Simulation summary

CrMnAsF (space group R-3m); r2SCAN+rVV10; crystal density 5.34 g/cm^3; E_hull (compound itself excluded from the hull) 222 meV/atom; cohesive energy per atom 3.88 eV per atom; electronic DOS g(EF) 0.54 per eV per atom
Ta₅Ge (space group P2₁); r²SCAN; net spin moment 0.00 μB/atom
Ca2MnOsO6 (space group P21/c); r2SCAN+U; net moment per magnetic atom from an unconstrained noncollinear calculation 0.00 μB
Ge₃MoO₆ (space group P-1); r2SCAN+U+rVV10; largest site-resolved magnetic moment 1.06 μB; volume magnetization μ0M 0.00 T; E(lowest non-FM order) − E(FM) -49 meV per magnetic atom
Ta₃S₂ (space group I4/mmm); r²SCAN; net spin moment 0.00 μB/atom
Ga3Te2 (space group R3m); r2SCAN+rVV10; crystal density 4.54 g/cm^3; E_hull (compound itself excluded from the hull) 232 meV/atom; cohesive energy per atom 2.92 eV per atom
Al₂Fe₃Sc (space group C2/m); r²SCAN; modulus of elasticity in shear 33 GPa; Young's modulus E 90 GPa
Ba5TeS4 (space group R-3m); the RPA on formation and cohesion (on r2SCAN's orbitals); E_f (RPA) -2.35 eV per atom; RPA cohesive energy 4.56 eV per atom
SnPdCa₂O₆ (space group P2₁/m); r²SCAN; calculated minimum direct band gap 1.69 eV
Cu₃BiRb₂F₁₁ (space group Cm); r2SCAN+U; net spin moment 0.00 μB/atom
AlB2-type titanium diboride; r²SCAN; formation energy -1.11 eV per atom [experimental value: formation enthalpy = -292.9 kJ/mol (298 K)]
rubidium ferrite (RbFeO₂) (space group P4₂/ncm); a learned potential, on a structure that the potential relaxed and DFT didn't; volume after relaxation with a machine-learning interatomic potential instead of DFT 18.18 Å³/atom; energy of formation ΔEf from a machine-learned interatomic potential at the geometry optimized with that potential rather than DFT -1.714 eV per atom; MLIP energy above competing phases (MLIP-relaxed structure, no DFT relaxation) 91 meV/atom [experimental value: RbFeO2 (Pbca): volume = 16.86 Å³/atom (298 K, diffraction)]